First-principles data

With LDA, we obtain for L12 TaIr3 (space group Pm-3m) a volume of 14.3 Å³ per atom. When it is measured, the volume is 14.70 Å³/atom (diffraction).
Calculations on RuSi2 (space group Fm-3m) (on the lattice of NiSi2) with PBE yield an electronic density of states near the Fermi level (within about 0.2 eV) of 0.643 states/eV per atom and an average Fermi velocity of 6.161 10⁵ m/s.
With HSE06@PBE, we obtain for Ga5Al3Se8 (space group P3m1) (-1% biaxial strain in the (0001) plane) a calculated bandgap of 1.81 eV.
With PBE, we obtain for Nb1 O8 Ti2 Zr1 (space group C222) (remark: doubtful) an electronic density of states near the Fermi level (within about 0.4 eV) of 0.351 states/eV per atom and a spin polarisation in the vicinity of the Fermi level of 39.79 %.
With PBE, we obtain for Cu1 H6 Zr1 (space group R-3m) an electronic density of states near the Fermi level (within about 0.2 eV) of 0.160 states/eV per atom.
Calculations on wurtzite cadmium selenide with r2SCAN yield an elastic modulus C33 of 81.49 GPa, an elastic modulus C44 of 12.87 GPa, a VRH Poisson's ratio of 0.368, a longitudinal sound speed in the polycrystalline material of 3.598 km/s, a polycrystalline transverse sound velocity of 1.644 km/s and a θD from elastic constants of 179.8 K. In the lab, CdSe (P63mc) shows a C33 of 83.6 GPa (hexagonal, single crystal, constant electric field), a C44 of 13.15 GPa (single crystal, 300 K), a Poisson's ratio of 0.37, a longitudinal speed of sound of 3.68 km/s (polycrystal, 295 K, ultrasonic pulse-echo), a transverse speed of sound of 1.622 km/s (polycrystal, 295 K, ultrasonic pulse-echo) and a Debye temperature of 181 K.
Calculations on Cd2TiSnO6 (space group R3) (+1% biaxial strain in the (0001) plane) with PBEsol yield an E_strain of 2.124 meV atom⁻¹ and an average of the two in-plane principal stresses (tension taken as positive) of 3.035 GPa.
With PET-OMat-S (machine-learned potential), we obtain for Br3 Cu2 (space group R-3c) (remark: without LO-TO splitting) a highest phonon wavenumber at q = 0 (without LO–TO splitting) of 167 1/cm.
Calculations on FeB-type YNi (space group Pnma) with PBE yield an electronic density of states near the Fermi level (within about 0.2 eV) of 0.742 states/eV per atom.
Calculations on ZnCdCu2F8 (space group Cmme) with PBE+U yield a reciprocal of the direction-averaged inverse hole effective mass of 1.663 m_0 and a largest atomic spin magnetic moment of 0.778 Bohr magnetons.
With PBEsol, we obtain for Pt1 Rh1 (space group R-3m) (biaxially strained by +0.8% in the (0001) plane) a lowest optical-branch frequency at the BZ center (negative for an imaginary mode) of 128.1 1/cm.
Calculations on a sheet of MnFeTe2 with PBE yield a net magnetization of 0.94 Bohr magnetons per atom.
Calculations on Cd1 Mg2 O6 Zn3 (space group P3m1) (biaxially strained by +2% in the (0001) plane) with HSE06@PBE yield a calculated bandgap of 1.95 eV.
Calculations on Cu2 Ga1 In1 O4 (space group Pnnm) with PBE yield a longest Cu bond length in the first coordination shell of 1.864 Å.
With PET-OMAD-S (machine-learned potential), we obtain for Sb2 Zn1 Zr1 (space group R3m) a lowest optical-branch frequency at the BZ center (negative for an imaginary mode) of 21.28 1/cm.
Calculations on Ba1 Bi1 Cl1 O2 (space group Cmcm) (biaxially strained by -2% in the (001) plane) with LDA yield a longest O bond length in the first coordination shell of 2.174 Å and a lattice strain Δd/d0 of the (001) planes of 0.941 %.
Calculations on GeSi11 (space group Cm) (+3.6% biaxial strain in the (001) plane, other dimensions held) with PBE yield a me* of 0.29 m_0.
Calculations on Cd2 Hg1 Se1 Te2 (space group I-4m2) with WC yield a volume of 32.1 Å³ per atom.
With PBE, we obtain for Si1 Yb1 (space group Cmcm) a volume of 23.3 Å³ per atom.
Calculations on Sr2RuSnO6 (space group I4/m) (at 2.5 GPa) with PBE yield an electronic density of states near the Fermi level (within about 0.2 eV) of 0.499 states/eV per atom, a spin polarisation in the vicinity of the Fermi level of -99.91 % and a largest atomic spin magnetic moment of 1.399 Bohr magnetons.
Calculations on HZO (space group P-4m2) with PBE+rVV10L yield a formation energy per atom of -3.55 eV atom⁻¹.
Calculations on a sheet of BiSbS3 with PBEsol+D3(BJ) (remark: doubtful) yield an EA of 5.15 eV.
With PBE, we obtain for Ir1 Ni1 Ru1 Ti1 (space group P4mm) (remark: doubtful: it includes the strain energy of another functional's geometry) a formation energy per atom of -0.18 eV atom⁻¹.
Calculations on Ge1 O8 Si2 Zr1 (space group C2) with revPBE (remark: doubtful) yield a reciprocal of the direction-averaged inverse hole effective mass of 3.191 m_0.
Calculations on BaCa3O4 (space group C2/m) with PBE+D3(BJ) (remark: doubtful) yield a me* of 0.55 m_0.
With RPBE, we obtain for Ga4Al2P5As (space group Cm) (-1% biaxial strain in the (001) plane) a reciprocal of the direction-averaged inverse hole effective mass of 0.287 m_0, an E_strain of 2.049 meV atom⁻¹ and an average of the two in-plane principal stresses (tension taken as positive) of -1.455 GPa.
Calculations on Al2 Bi3 O9 Ti1 (space group P4/mmm) with vdW-DF-C09 yield a formation energy per atom of -2.32 eV atom⁻¹.
With PBE, we obtain for GaAl2N3 (space group Pm) a volume of 11.0 Å³ per atom.
Calculations on cubic silver oxide with MACE-MPA-0 (machine-learned potential) yield a lowest optical-branch frequency at the BZ center (negative for an imaginary mode) of 29.03 1/cm.
Calculations on Al6 As1 P5 (space group P3m1) (+2% (0001) biaxial strain, out-of-plane dimension fixed) with PBEsol yield an E_strain of 10.17 meV atom⁻¹ and an average of the two in-plane principal stresses (tension taken as positive) of 3.819 GPa.
Calculations on α-aluminum fluoride with HSE06@PBE yield a calculated minimum direct energy gap of 9.887 eV. Experiment gives AlF3 (R-3c) a band gap of 11.0 eV (approximate value).
With r2SCAN+D3(BJ), we obtain for MnC2O6 (space group P21/c) (spins ferromagnetic) a net magnetization of 0.33 Bohr magnetons per atom.